With LDA (VWN), we obtain for Np (Im-3m) (remark: doubtful: it includes the strain energy of another functional's geometry) an energy per atom referenced to the Pnma structure of 455.5 meV atom⁻¹.
Calculations on Pd₂PtCoSi₄ (Pm) with r²SCAN+rVV10 yield a calculated Eg of 0.00 eV.
With CHGNet 0.3.0 (machine-learned potential), we obtain for Ruddlesden-Popper TiSr₂O₄ a volume per atom of 14.0 Å³/atom. In experiments on it, the volume is 13.58 Å³/atom (diffraction).
With MVS, we obtain for Sn₃ZrSSe₇ (P3m1) a harmonic mean of the directional hole effective masses of 0.337 m_0.
Calculations on CO2 (P42/mnm) (at 2 GPa) with DFT-LDA yield a lowest zone-center optical phonon frequency (negative if imaginary) of 149.6 cm⁻¹.
With GGA-PBEsol, we obtain for NbNiPt (Pma2) a volume per atom of 14.4 Å³/atom.
With r²SCAN, we obtain for PdPt₂NiSc₄ (R-3m) an electronic density of states near the Fermi level (within about 0.2 eV) of 0.604 states/eV per atom.
Calculations on Al₂CdO₄ (Imma) with HSE03 yield a volume per atom of 10.5 Å³/atom.
Calculations on C₄H₄Br₂ (P-1) with r²SCAN+D4 (remark: doubtful: it includes the strain energy of another functional's geometry) yield an E_f of -0.01 eV/atom.
With r²SCAN+D3(BJ), we obtain for Na₂H₁₆SO₁₂ (P-1) (+0.75% biaxial strain in the (001) plane) an elastic strain energy of 0.138 meV atom⁻¹ and an avg. in-plane stress (+ = tension) of 0.422 GPa.
With DFT-LDA, we obtain for HfGe2 (Cmcm) (+2% uniaxial strain along [001]) an electronic density of states near the Fermi level (within about 0.2 eV) of 0.293 states/eV per atom.
Calculations on FeRuP₄ (P2/m) with HSE yield an a of 4.989 angstrom, a unit cell dimension b of 2.782 angstrom, a lattice parameter c of 5.754 angstrom, a volumetric mass density of 5.839 g/cm3, an average nearest-neighbour interatomic distance of 2.243 angstrom and a lattice angle β of the conventional cell of 90.20 degrees.
Calculations on Ta5C3As2 (R-3m) with HSE12s yield a calculated Eg of 0.00 eV.
Calculations on Re₂SSeTe₂ (R3m) with r²SCAN+rVV10 yield a c13 of 26.65 GPa, a c33 of 49.65 GPa, a c44 of 17.64 GPa, a maximum atom-resolved spin moment of 0.806 Bohr magnetons and a Poisson's ratio from the Hill-averaged bulk and shear moduli of 0.322.
With MS2, we obtain for Zr3Ru (Pm-3n) an electronic density of states near the Fermi level (within about 0.2 eV) of 1.427 states/eV per atom.
With MACE-MPA-0 (machine-learned potential), we obtain for Fe₂CoIrSc₄ (R-3m) an E_f of -0.37 eV/atom.
Calculations on Ga₆InN₇ (R3m) with PET-OMAD-S+D3(BJ) (machine-learned potential) yield a c44 of 74.27 GPa, a Poisson's ratio from the Hill-averaged bulk and shear moduli of 0.285, an empirical Vickers hardness estimate of 13.38 GPa, an isotropic aggregate VP of 6.799 km s⁻¹, a speed of sound (shear waves, polycrystal) of 3.726 km s⁻¹ and a Debye temperature from elastic wave velocities of 544.3 K.
Calculations on AlGaPAs (Pmm2) (+0.75% biaxial strain in the (100) plane) with GW (G₀W₀@r²SCAN) yield a calculated Eg of 1.91 eV.
With GGA-PBEsol, we obtain for Sr3MgFe2O9 (P-3m1) (-1.5% biaxial strain in the (0001) plane) (remark: doubtful) an electron band mass of 2.28 m_0.
With rev-vdW-DF2, we obtain for SnZrHfTe₆ (R-3) an E_f of -0.57 eV/atom.
Calculations on AgScBaTe₃ (Cmcm) with r²SCAN yield a Debye temperature from elastic wave velocities of 198.6 K.
With r²SCAN+D3(BJ), we obtain for WNb2S4Se2 (P3m1) a volume per atom of 20.3 Å³/atom.
With r²SCAN, we obtain for Zn₄Cd₂S₅Te (P3) (-4.5% biaxial strain in the (0001) plane, other dimensions held) an electron band mass of 0.18 m_0.
Calculations on AgCuBrI (P3m1) with PET-OMat-S (machine-learned potential) yield a VRH shear modulus G of 9.04 GPa, a Young's modulus (Voigt–Reuss–Hill average) of 24.93 GPa, a c11 of 45.24 GPa, a c12 of 27.91 GPa, a c13 of 26.54 GPa and a c33 of 58.31 GPa.